Calculated properties

| Formula | Space group | Case | measured | Functional | Result |
|---|---|---|---|---|---|
| Janus SnSSe | P3m1 | - | - | PBE+D3(BJ) | mean atomic volume 24 Å³ per atom |
| ReMoO6 | Pmm2 | uniaxial strain ∥ [010]: -4.5% | - | MACE-MPA-0 (machine-learned potential) | mean atomic volume 14 Å³ per atom |
| Al2PAs | P3m1 | +2.4% shear strain between [0001] and [1-100] | - | GLLB-SC | hole eff. mass (directional harmonic avg.) 0.411 mₑ |
| InGa3N2As2 | Pm | +0.75% (001) biaxial strain | - | WC | mean atomic volume 18 Å³ per atom |
| YAlO3 | R-3c | at 2.5 GPa | - | optB88-vdW | computed smallest direct gap 5.249 eV |
| CoAgRu | I4mm | - | - | DFT (PBEsol) | mean atomic volume 13 Å³ per atom |
| MnP-type NiSi | Pnma | -1% biaxial strain in the (010) plane | unstrained NiSi (Pnma): volume 12.15 Å³/atom (diffraction) | DFT (PBEsol) | mean atomic volume 12 Å³ per atom |
| alpha-NaS | P-62m | -1% biaxial strain in the (0001) plane | - | DFT (PBE) | strain along the (0001) plane normal 0.389 % |